First-principles data

With r²SCAN+rVV10, we obtain for rhombohedral Ir3HoGe7 [R-3c, No. 167] (remark: 4f moments left out) a net magnetization of 0.0 μB/atom.
Calculations on CuAsTe [Pnma] with r2SCAN yield a net magnetization of 0.0 μB/atom.
With r²SCAN+U, we obtain for AlV3O9 [C2/c] a net magnetization of 0.0 μB/atom.
With r2SCAN, we obtain for monoclinic In3CuNa2 [Cm, No. 8] a net magnetization of 0.0 μB/atom.
With r2SCAN, we obtain for tetragonal TaTmGe [P4/nmm, No. 129] (remark: 4f moments left out) a net magnetization of 0.2 μB/atom.
With r2SCAN, we obtain for 6H-barium ruthenium trioxide a net magnetization of 0.4 μB/atom. In the lab, BaRuO3 (3C cubic perovskite, Pm-3m) shows a saturation moment per atom of 0.16 μB.
Calculations on MgB7 [Imma] with r2SCAN yield a net magnetization of 0.0 μB/atom.
With r²SCAN+rVV10, we obtain for orthorhombic gadolinium tritelluride (GdTe3) [Cmcm, No. 63] a net magnetization of 0.0 μB/atom.
Calculations on cubic Ti3Zr3N [Fd-3m, No. 227] with r2SCAN yield a net magnetization of 0.4 μB/atom.
Calculations on orthorhombic Au3K2 [Immm, No. 71] with r2SCAN yield a net magnetization of 0.0 μB/atom.
Calculations on Tl2SeBr4Cl2 [I4/mmm] with HSEsol yield a net magnetization of 0.0 μB/atom.
With r²SCAN+rVV10, we obtain for chalcopyrite SnBeAs2 [I-42d, No. 122] a net magnetization of 0.0 μB/atom.
With r²SCAN+rVV10, we obtain for orthorhombic Pb3CaSe4 [Cmmm, No. 65] a net magnetization of 0.0 μB/atom.
Calculations on tetragonal Co5Fe4 [I4/mmm, No. 139] with r2SCAN yield a net magnetization of 2.3 μB/atom.
With r²SCAN+rVV10, we obtain for Mg3Te2S [Cc] a net magnetization of 0.0 μB/atom.
With r2SCAN, we obtain for tetragonal ZnCdS2 [P-4m2, No. 115] a net magnetization of 0.0 μB/atom.